Computed values

orthorhombic yttrium scandium indium nitride (YScInN3) (Imm2, no. 44) | PBE (remark: without LO-TO splitting) | maximum zone-center phonon frequency (no LO-TO splitting) 516 cm-1
rhombohedral ordered Ga0.5Al0.5N (R3m, no. 160), (11-20) surface plane, thickness t = 6.3 Å | PBEsol | E_vac − E_CBM 3.78 eV
zinc-blende GaAs (F-43m), (110) surface, 6.1 Å film | LDA | E_vac − E_CBM 4.95 eV [measured: electron affinity 4.14 eV ((110) face, photoemission)]
trigonal Ti2CN (P-3m1, no. 164) | RPBE | DOS near E_F (about ±0.2 eV) 0.421 states/eV per atom | Fermi velocity averaged over the Fermi surface 3.753 10⁵ m/s